Simulation summary

* NaCrTe2 (space group R-3m): SevenNet-0 (machine-learned potential) (remark: without LO-TO splitting) top zone-centre optical mode 207 cm⁻¹
* Al2NP (space group P-4m2): DFT-r2SCAN (remark: without LO-TO splitting) top zone-centre optical mode 530 cm⁻¹
* Mo2SSe2Te (space group P3m1): PBE+D3(BJ) (remark: without LO-TO splitting) top zone-centre optical mode 417 cm⁻¹
* MgN2Sn (space group R3m), on the lattice of MgGeN2: PET-MAD-S 1.6 (machine-learned potential) (remark: without LO-TO splitting) top zone-centre optical mode 806 cm⁻¹
* Al2BaHfO6 (space group R32), on the lattice of BaAl2TiO6: DFT-PBEsol (remark: without LO-TO splitting) top zone-centre optical mode 768 cm⁻¹
* LaYAl2O6 (space group Imm2): DFT-PBE (remark: without LO-TO splitting) top zone-centre optical mode 722 cm⁻¹
* AgCuGa (space group R3m): PET-OMAD-S (machine-learned potential) (remark: without LO-TO splitting) top zone-centre optical mode 214 cm⁻¹
* TaNbC2 (space group R-3m), +1.5% biaxial strain in the (0001) plane: DFT-PBE (remark: without LO-TO splitting) top zone-centre optical mode 646 cm⁻¹
* GeSi3 (space group P3m1), +1.2% biaxial strain in the (0001) plane: GFN1-xTB (tight binding) (remark: without LO-TO splitting) top zone-centre optical mode 425 cm⁻¹; vs measured: Si0.75Ge0.25 (diamond-type random alloy, Fd-3m): highest zone-centre phonon = 502 cm⁻¹ (film, 300 K, Raman scattering)
* AlInN2 (space group P3m1), +2% biaxial strain in the (0001) plane, other dimensions held: DFT-PBE (remark: without LO-TO splitting) top zone-centre optical mode 662 cm⁻¹
* 1T-SSeSn, +0.75% biaxial strain in the (0001) plane: PBE+D3(BJ) (remark: without LO-TO splitting) top zone-centre optical mode 301 cm⁻¹
* AlSb: PET-OMAD-S (machine-learned potential) (remark: without LO-TO splitting) top zone-centre optical mode 309 cm⁻¹; vs measured: highest zone-centre phonon = 319 cm⁻¹ (infrared reststrahlen reflectivity)
* FH2La (space group P6/mmm), -0.8% uniaxial strain along [11-20]: DFT-PBEsol (remark: without LO-TO splitting) top zone-centre optical mode 1140 cm⁻¹
* wurtzite InP (space group P63mc), +2% uniaxial strain along [0001]: r²SCAN+D4 (remark: without LO-TO splitting) top zone-centre optical mode 327 cm⁻¹; vs measured: unstrained InP (zincblende, F-43m): highest zone-centre phonon = 308.2 cm⁻¹ (4.2 K, quoted from earlier work)
* GeO4Zn3 (space group P4/mmm): DFT-PBEsol (remark: without LO-TO splitting) top zone-centre optical mode 468 cm⁻¹
* Co2PdRuSi8 (space group Pmmm): MACE-MPA-0 (machine-learned potential) (remark: without LO-TO splitting) top zone-centre optical mode 360 cm⁻¹
* hexagonal-diamond Ge, -1% biaxial strain in the (0001) plane: PET-OMat-S (machine-learned potential) (remark: without LO-TO splitting) top zone-centre optical mode 284 cm⁻¹; vs measured: unstrained Ge (4-layer polytype, P63/mmc): highest zone-centre phonon = 299 cm⁻¹ (powder, Raman)
* Ge3N8Si3 (space group P-6), -0.5% uniaxial strain along [0001]: DFT-PBEsol (remark: without LO-TO splitting) top zone-centre optical mode 980 cm⁻¹
* L21 GeMnNi2: DFT-PBE (remark: without LO-TO splitting) top zone-centre optical mode 235 cm⁻¹
* GeSi6Sn (space group P-42m): GFN1-xTB (tight binding) (remark: without LO-TO splitting) top zone-centre optical mode 445 cm⁻¹
* Fe6NiPt (space group P-6m2): MACE-MPA-0 (machine-learned potential) (remark: without LO-TO splitting) top zone-centre optical mode 221 cm⁻¹
* NbO8W2 (space group Cmmm): CHGNet 0.3.0 (machine-learned potential) (remark: without LO-TO splitting) top zone-centre optical mode 841 cm⁻¹
* InS (space group P-6m2), -1.5% biaxial strain in the (0001) plane: DFT (LDA) (remark: without LO-TO splitting) top zone-centre optical mode 309 cm⁻¹; vs measured: unstrained InS (Pnnm): highest zone-centre phonon = 317.6 cm⁻¹ (single crystal, 300 K, Raman scattering)
* NTi, +2.25% biaxial strain in the (001) plane: GFN1-xTB (tight binding) (remark: without LO-TO splitting) top zone-centre optical mode 334 cm⁻¹